{"formula": "scheelite scandium vanadate", "case": "+0.75% (001) biaxial strain", "xc": "r2SCAN+D3(BJ)", "remark": "without LO-TO splitting", "highest Γ-point phonon frequency [cm⁻¹]": 836, "measured": "unstrained ScVO4 (I41/a): highest zone-centre phonon 826.1 cm⁻¹ (powder, Raman)"}
{"formula": "thortveitite-type indium germanate", "sg": "C2/m, #12", "case": "(001) biaxial strain, ε∥ = +1.5%, ε⊥ = 0", "xc": "PBEsol", "remark": "without LO-TO splitting", "highest Γ-point phonon frequency [cm⁻¹]": 956}
{"formula": "zinc oxide", "sg": "I4/m, #87", "xc": "PBEsol", "remark": "without LO-TO splitting", "highest Γ-point phonon frequency [cm⁻¹]": 636, "measured": "ZnO (P63mc): highest zone-centre phonon 551.7 cm⁻¹ (single crystal, 10 K, inelastic neutron scattering)"}
{"formula": "Mg₂ZrN₂ (magnesium zirconium nitride)", "sg": "P-3m1, #164", "case": "-2% axial strain in the [0001] direction", "xc": "HSE06", "remark": "without LO-TO splitting", "highest Γ-point phonon frequency [cm⁻¹]": 527}
{"formula": "Sc-Zr-W compound ScZrW₄", "sg": "F-43m, #216", "case": "-2.25% (111) biaxial strain", "xc": "r2SCAN", "remark": "without LO-TO splitting", "highest Γ-point phonon frequency [cm⁻¹]": 268}
{"formula": "SiCl₃", "sg": "R-3, #148", "case": "at a pressure of 4 GPa", "xc": "PET-OMAD-S+D3(BJ) (machine-learned potential)", "remark": "without LO-TO splitting", "highest Γ-point phonon frequency [cm⁻¹]": 644}
{"formula": "ordered Cd₀.₅Zn₀.₅S", "sg": "R3m, #160", "case": "uniaxial [0001] strain of -2.4%, laterally clamped", "xc": "PBEsol", "remark": "without LO-TO splitting", "highest Γ-point phonon frequency [cm⁻¹]": 339}
{"formula": "Al₃PAsSb", "sg": "P3m1, #156", "xc": "PBEsol", "remark": "without LO-TO splitting", "highest Γ-point phonon frequency [cm⁻¹]": 433}
{"formula": "CaCuPtSi2", "sg": "I-4m2", "xc": "PET-OMAD-S (machine-learned potential)", "remark": "without LO-TO splitting", "highest Γ-point phonon frequency [cm⁻¹]": 409}
{"formula": "Y2OSeF2", "sg": "R-3m", "xc": "HSE06", "remark": "without LO-TO splitting", "highest Γ-point phonon frequency [cm⁻¹]": 560}
{"formula": "Sn₃Si₅GeC₃", "sg": "Cm, #8", "case": "(001) biaxial strain, ε∥ = +3%, ε⊥ = 0", "xc": "PET-OMAD-S (machine-learned potential)", "remark": "without LO-TO splitting", "highest Γ-point phonon frequency [cm⁻¹]": 690}
{"formula": "CrB-type calcium monosilicide", "case": "-1% axial strain in the [100] direction", "xc": "r2SCAN", "remark": "without LO-TO splitting", "highest Γ-point phonon frequency [cm⁻¹]": 378, "measured": "CaSi (Cmcm): highest zone-centre phonon 355.9 cm⁻¹ (film, micro-Raman at room temperature)"}
{"formula": "NaAlSbH", "sg": "P6₃mc, #186", "xc": "r2SCAN", "remark": "without LO-TO splitting", "highest Γ-point phonon frequency [cm⁻¹]": 1680}
{"formula": "CsRbTl₂Hg₂S₄", "sg": "P2, #3", "case": "+1% (001) biaxial strain", "xc": "r2SCAN", "remark": "without LO-TO splitting", "highest Γ-point phonon frequency [cm⁻¹]": 353}
{"formula": "Pd-Hf compound Pd₅Hf", "sg": "Cmmm, #65", "case": "keeping the Pd₅Zn lattice", "xc": "SevenNet-l3i5 (machine-learned potential)", "remark": "without LO-TO splitting", "highest Γ-point phonon frequency [cm⁻¹]": 216}
{"formula": "RbTlPdF₃Br", "sg": "Pm, #6", "case": "+1% (001) biaxial strain", "xc": "PBEsol", "remark": "without LO-TO splitting", "highest Γ-point phonon frequency [cm⁻¹]": 504}